Simulation summary

| Compound | Symmetry | Case | Theory | Remark | Highest phonon wavenumber at q = 0 (without LO–TO splitting) [cm^-1] | measured |
|---|---|---|---|---|---|---|
| InI | - | isolated sheet | MACE-MPA-0 (machine-learned potential) | without LO-TO splitting | 96 | - |
| Li$_{2}$TaNbO$_{6}$ | P4mm | - | GGA-PBE | without LO-TO splitting | 925 | - |
| CsSrBrCl2 | P4/mmm | - | PET-MAD-S 1.6 (machine-learned potential) | without LO-TO splitting | 243 | - |
| tetragonal WSi$_{2}$ | I4/mmm | uniaxial strain ∥ [110]: -1.2% | GGA-PBEsol | without LO-TO splitting | 447 | WSi2 (I4/mmm): highest zone-centre phonon 450 cm⁻¹ (film, Raman scattering) |
| rock-salt PbSe | Fm-3m | - | GGA-PBEsol | without LO-TO splitting | 52 | zone-centre TO phonon 5.5 meV (rock-salt) |
| fluorite-type CoSi2 | Fm-3m | -2% biaxial strain in the (001) plane | SevenNet-l3i5 (machine-learned potential) | without LO-TO splitting | 321 | - |
| LaCu$_{2}$InO$_{4}$ | C2/m | +1% (001) biaxial strain | SevenNet-0 (machine-learned potential) | without LO-TO splitting | 638 | - |
| spinel Sn3N4 | Fd-3m | - | r²SCAN | without LO-TO splitting | 740 | - |